Task: estimate the EAM (force field) result for CoAl2 (space group Fm-3m).
Answer: volume per atom 17 Å³ per atom

Task: estimate the BLYP+D3(BJ) result for elemental selenium (Se) (space group R-3m) (at 8 GPa).
Answer: volume per atom 22 Å³ per atom
Experiment gives Se (P21/c) at ambient pressure a volume of 28.47 Å³/atom (173 K, diffraction).

Q: What does HSE06@PBE give for Ga2AlSb3 (space group Cm)?
A: The theoretical band gap is 0.8 eV.

Task: estimate the DFT (PBEsol) result for FePd3Ag (space group Cmcm).
Answer: volume per atom 14 Å³ per atom

Task: estimate the PET-OMat-S (machine-learned potential) result for AgCu4S4 (space group P-3m1).
Answer: lowest zone-center optical phonon frequency (negative if imaginary) 31.57 cm-1

Q: What does hybrid DFT (HSE06) give for HfNi2Si2 (space group I4/mmm) (+1.5% uniaxial strain along [100], other dimensions held)?
A: The density of electronic states g(E) within roughly 0.2 eV on either side of the Fermi level is 0.321 states/eV per atom.

Q: What does OFR2 give for Hf2V3Rh (space group R-3m)?
A: The theoretical band gap is 0.0 eV.

Task: estimate the PET-OMat-S (machine-learned potential) result for Sc2InS (space group P63/mmc).
Answer: volume per atom 21 Å³ per atom